DFT results

## GaAlPAs (Cm)
vdW-DF2 results
volume per atom: 23.6 Å³ per atom

## tetragonal Al2BaPo4 (I422, no. 97)
DFT (PBEsol) results
volume per atom: 36.3 Å³ per atom

## monoclinic Zr2Te3Se (Cm, no. 8)
HSE06 hybrid DFT results
volume per atom: 25.2 Å³ per atom

## monoclinic Mo5Nb (C2/m, no. 12)
HSE06 hybrid DFT results
volume per atom: 15.7 Å³ per atom

## Pd2NiAu (P4/mmm)
MACE-MPA-0 (machine-learned potential) results
volume per atom: 15.0 Å³ per atom

## CaMg3Ge8O20 (Pm)
r2SCAN meta-GGA results
volume per atom: 10.3 Å³ per atom

## orthorhombic Ni2ZrSi2 (Fmmm, no. 69)
r2SCAN meta-GGA results
volume per atom: 13.6 Å³ per atom
measured: Ni2ZrSi2 (I4/mmm): volume 13.61 Å³/atom (diffraction)

## orthorhombic Al2GaB2P4N (Imm2, no. 44)
r2SCAN meta-GGA results
volume per atom: 14.8 Å³ per atom

## monoclinic Cd3BPO7 (Cm, no. 8)
r2SCAN meta-GGA results
volume per atom: 13.2 Å³ per atom

## Cs2CuAuI6 (I4/mmm)
PET-OMat-S+D3(BJ) (machine-learned potential) results
volume per atom: 39.2 Å³ per atom

## hexagonal Ni3Rh (P63/mmc, no. 194)
SevenNet-0 (machine-learned potential) results
volume per atom: 11.8 Å³ per atom

## orthorhombic CuPtLa2Mg4 (Amm2, no. 38)
r²SCAN+SOC results
volume per atom: 23.4 Å³ per atom

## ZrRe2 (P63/mmc)
r2SCAN meta-GGA results
volume per atom: 17.3 Å³ per atom

## orthorhombic Sn2MgO3 (Pmm2, no. 25)
r²SCAN+D3(BJ) results
volume per atom: 17.1 Å³ per atom

## monoclinic Lu2Ba2O5 (C2/m, no. 12)
DFT (PBEsol) results
volume per atom: 17.5 Å³ per atom

## Sr2TeBr2 (P-3m1)
PET-MAD-S 1.6 (machine-learned potential) results
volume per atom: 36.7 Å³ per atom